DFT results

crystal  symmetry  case  method  remark  result  experiment
AuAg9In2  P4/mmm, tetragonal  biaxially strained by +1.2% in the (100) plane  MACE-MPA-0 (machine-learned potential)  -  volume 18.8 Å³/atom  -
Sc5InN6  P2/m, monoclinic  under biaxial strain of +2.4% in the (001) plane, other dimensions fixed  r2SCAN meta-GGA  -  hole mass (harmonic mean over directions) 0.476 m_e; energy relative to the unstrained cell 20.99 meV/atom; mean in-plane stress, positive in tension 11.47 GPa  -
MgMnTe2  P-3m1, trigonal  -  DFT (PBE)  not the ground state  largest spin moment on one atom 4.220 μB  -
Pb2O3  P2_1/c, monoclinic  +3.6% [100] uniaxial strain  DFT (PBEsol)  -  longest distance from O to its first shell of neighbours 2.496 Å; mean transverse strain -0.909 %  -
IrCu3  C2/m, monoclinic  -  DFT-LDA  -  density of states within about 0.2 eV of the Fermi level 0.677 states/eV per atom; mean Fermi velocity 3.797 10⁵ m/s  -
Sr3Hf2ZrO9  P4/mmm, tetragonal  under biaxial strain of +3% in the (001) plane, other dimensions fixed  DFT (PBEsol)  -  electron effective mass 0.53 m_e  -
BaClBr  P4/nmm, tetragonal  -  GW (G₀W₀@PBE)  doubtful: differences from other cells or methods may come from unequal k-meshes, smearings or other settings  calculated smallest direct gap 6.591 eV  -
CrMnSbO6  P4_2nm, tetragonal  -  r2SCAN meta-GGA  -  magnetic moment 0.00 μB/atom  -
Ga4PAs3  Cm  -  r2SCAN meta-GGA  -  formation energy -0.46 eV/atom  -
willemite-II Si3N4  -  biaxially strained by +1% in the (001) plane  DFT (PBE)  -  lowest optical phonon at the zone centre (negative if imaginary) 273.9 cm⁻¹; mean electronic relative permittivity 4.716  unstrained Si3N4 (phase not stated): electronic permittivity 4
NiRu  P4/mmm, tetragonal  -  DFT (PBE)  -  density of states within about 0.2 eV of the Fermi level 1.434 states/eV per atom; shear modulus (Hill average) 118.3 GPa; Young's modulus (Hill average) 307.7 GPa; elastic constant C11 407.0 GPa; elastic constant C12 183.7 GPa; elastic constant C13 204.3 GPa  -
AlN  -  -  WC+SOC  -  calculated band gap 4.13 eV  band gap 6.1 eV (wurtzite, 0 K)
ScLuTa2O8  Imm2, orthorhombic  -  SevenNet-0 (machine-learned potential)  -  shear modulus (Hill average) 78.05 GPa; Young's modulus (Hill average) 205.1 GPa  -
AlPS2Te2  C2  +3% biaxial strain in the (001) plane  PBE+D3  -  calculated smallest direct gap 0.643 eV  -
Si2GeO6  C222, orthorhombic  biaxially strained by -2% in the (010) plane  DFT-LDA  -  volume 14.3 Å³/atom  -
FeCl2  C2/m, monoclinic  [010] axis strained by +1.5%, remaining dimensions unchanged  DFT (PBEsol)  not the ground state  largest spin moment on one atom 3.369 μB  unstrained FeCl2 (R-3m): ordered moment 4.5 μB (for Fe, neutron diffraction)